Within TPSS, ilmenite CdSnO3 (space group R-3) (remark: doubtful: it includes the strain energy of another functional's geometry) is found to have an E_f of -1.54 eV/atom.

Within LDA, orthorhombic MgTiO3 (magnesium titanate) (space group No. 74) is found to have an average volume per atom of 9.9 A^3/atom. As measured, MgTiO3 (R-3) has a volume of 10.26 Å³/atom (diffraction).

PbHgSeTe (space group R3m) was studied in PBE+D3(BJ), where its lowest zone-centre optic mode frequency (negative when imaginary) equals 13.29 cm⁻¹.

FeCoSn2 (space group P21) was studied in SevenNet-l3i5 (machine-learned potential) (remark: without LO-TO splitting), where its ω_max(Γ) equals 227 cm⁻¹.